Simulation summary

## hcp yttrium, at p = 2 GPa
DFT-PBE results
lattice parameter a: 3.597 angstrom
cell length c: 5.601 angstrom
crystal density: 4.705 g/cm³
average distance from each atom to its closest neighbor: 3.487 angstrom
min. Y–1NN distance: 3.487 angstrom
longest Y–neighbour distance in the first coordination sphere: 3.597 angstrom
measured: Y (P63/mmc) at ambient pressure: a = 3.648, c = 5.732 Å (literature value to which the La-Y film series was scaled), density = 4469 kg/m³ (293 K)

## Sr2SnZrO6 (P4/mmm), at 6 GPa
DFT-PBEsol results
change in cell volume: -3.365 %

## MoS6W2 (P3m1, trigonal), (0001) biaxial strain, ε = +3%
DFT (LDA) results
strain-induced change in total energy: 27.09 meV atom⁻¹
average in-plane normal stress (+ tensile, − compressive): 8.398 GPa

## CoRu (Cmmm), at 6 GPa
DFT-PBE results
total magnetic moment per atom: 1.07 Bohr magnetons per atom

## 4H-silicon carbide, (11-20) biaxial strain, ε = -1%
GW (G0W0@PBE) results
computed electronic band gap: 3.00 eV
measured: unstrained SiC (4H, P63mc): band gap = 3.2 eV (scanning tunnelling spectroscopy)

## B7P8Sc (Pmm2, orthorhombic)
r²SCAN+D3(BJ) results
density of electronic states g(E) within roughly 0.4 eV on either side of the Fermi level: 0.165 states/eV per atom

## Ru2Si (Pnma, orthorhombic), with the lattice vectors of Co2Si
DFT-PBEsol results
average distance from each atom to its closest neighbor: 2.264 angstrom
mean distance between the ruthenium site and the 13 closest atoms: 2.490 angstrom

## CNTi2 (R-3m, rhombohedral), -2.4% [1-100] uniaxial strain
DFT-PBE results
V/N: 9.7 Å3/atom

## K5RbS6 (Amm2, orthorhombic), ε_biax = -4.5% in the (100) plane, all other strains zero
HSE06@PBE results
computed electronic band gap: 2.52 eV

## CHf4P3 (Pmmm, orthorhombic)
WC results
computed electronic band gap: 0.00 eV

## NiPbTh (P-62m, hexagonal)
DFT-r2SCAN results
V/N: 22.7 Å3/atom

## 3R-tantalum disulfide
PBE+D3(BJ) results
V/N: 18.7 Å3/atom
measured: TaS2 (Fmm2): volume = 35.06 Å³/atom (diffraction)

## Al2LaLuO6 (R32, rhombohedral), ε_biax = +2.4% in the (0001) plane, all other strains zero
HSE06@PBE results
computed min. direct gap: 6.701 eV

## ordered CdSe0.5Te0.5 (Pmn21, orthorhombic)
PBEsol+D3 results
remark: without LO-TO splitting
maximum zone-center phonon frequency (no LO-TO splitting): 202 cm^-1

## B2Cr2Mn (P4/mbm, tetragonal)
DFT-PBEsol results
remark: not the ground state
formation energy from the elements: -0.49 eV/atom

## Si5C3Ge2 (Cm), +1.2% uniaxial strain along [001]
DFT-PBEsol results
lattice parameter a: 12.01 angstrom
lattice parameter b: 3.153 angstrom
cell length c: 8.752 angstrom
crystal density: 3.845 g/cm³
average distance from each atom to its closest neighbor: 2.006 angstrom
min. C–1NN distance: 1.875 angstrom